Within vdW-DF-cx, AgPd(IO3)3 [P-1] is found to have a lattice constant a of 7.181 Å, a lattice constant b of 8.058 Å, a lattice constant c of 8.362 Å, a cell angle α of 63.70 degrees, a cell angle β of 76.55 degrees and a cell angle γ of 82.79 degrees.
Within PBE, LaRu4P12 [Im-3] is found to have a lattice constant a of 8.109 Å. Experimentally, LaRu4P12 (Im-3) has a = 8.056 Å.
Within PBE+D3, paraelectric SbSI [Pnma] is found to have a lattice constant a of 8.447 Å, a lattice constant b of 4.061 Å and a lattice constant c of 10.106 Å. Experimentally, it has a = 8.52, b = 4.1, c = 10.13 Å (diffraction, on the paper's own axes).
CuSCN [Pbca] was studied in r2SCANh, where its lattice constant a equals 6.613 Å, its lattice constant b equals 10.973 Å and its lattice constant c equals 7.183 Å. In experiments on it, a = 6.662, b = 10.994, c = 7.224 Å (diffraction, on the paper's own axes).
B33 ZrNi [Cmcm] was studied in BLYP, where its lattice constant a equals 3.373 Å, its lattice constant b equals 10.102 Å and its lattice constant c equals 4.095 Å. Experiment gives it a = 3.262, b = 9.972, c = 4.103 Å (orthorhombic Cmcm, 300 K, powder XRD, on the paper's own axes).
hexagonal YAlO₃ was studied in rVV10, where its lattice constant a equals 3.489 Å and its lattice constant c equals 11.507 Å. Experiment gives it a = 3.678, c = 10.52 Å (hexagonal).
tetragonal SrCu₂O₂ [I4₁/amd] was studied in revTPSS, where its lattice constant a equals 5.407 Å and its lattice constant c equals 9.877 Å. As measured, SrCu2O2 (I41/amd) has a = 5.48 Å (single crystal, X-ray diffraction).
Within optB86b-vdW, CsCl-type RhAl is found to have a lattice constant a of 2.987 Å. Experiment gives it a = 2.981 Å (B2).